{"compound": "Mg2Cd2ZnS5", "space_group": "Cm", "system": "Ag substituting for Zn, 1 in 5", "method": "PBEsol", "cell spin magnetic moment [Bohr magnetons]": 0.963, "maximum local spin moment [Bohr magnetons]": 0.195}
{"compound": "Gd2 O3", "system": "(11-20)-cut slab, thickness ~7 Å, Ga replacing the outermost Gd atoms", "method": "r²SCAN", "maximum local spin moment [Bohr magnetons]": 6.852}
{"compound": "Ag5Al3", "system": "(100) film, about 9 Å thick ({103} on the underlying tetragonal axes), with Pd for the outermost Ag", "method": "PBEsol", "⟨dNN⟩ [Å]": 2.619, "vertical height h between the lowest and highest atoms [Å]": 7.981, "substituent–host nearest-neighbor distance in the film [Å]": 2.471}
{"compound": "U2PtC2", "space_group": "I4/mmm", "system": "(110) surface, 4.9 Å film", "method": "LDA", "density of states within about 0.2 eV of the Fermi energy [states/eV per atom]": 2.573, "near-EF spin polarization [%]": 73.84, "maximum local spin moment [Bohr magnetons]": 1.230}
{"compound": "Ga4Al2AsSb5", "space_group": "C2", "method": "HLE17", "computed band gap [eV]": 0.43}
{"compound": "orthorhombic As1 Sb1 Sn1 Zn1", "space_group": "I212121", "system": "aluminum substituting for tin, 1/8 substitution", "method": "r²SCAN", "unit-cell parameter a [Å]": 6.045, "b [Å]": 6.042, "cell parameter along the c axis [Å]": 12.23, "mean dopant-site bond length (CN = 4) [Å]": 2.582, "ΔV/V (per-atom volumes) [%]": -1.657}
{"compound": "HfPdNi", "space_group": "I4mm", "method": "r²SCAN", "unit-cell parameter a [Å]": 3.288, "cell parameter along the c axis [Å]": 8.509, "calculated density [g/cm³]": 12.40, "⟨dNN⟩ [Å]": 2.691, "separation of the closest pair of atoms [Å]": 2.659}
{"compound": "ilmenite-type MgGeO3", "space_group": "R-3", "system": "Se substituting for Ge, 1 in 8", "method": "DD-r2SCANH", "computed widest gap in the density of states around EF [eV]": 5.396, "computed E_gap (HOMO-LUMO) [eV]": 5.396, "observed": "undoped MgGeO3 (Pbca): optical gap 5.68 eV (polycrystal, 295 K, diffuse reflectance)"}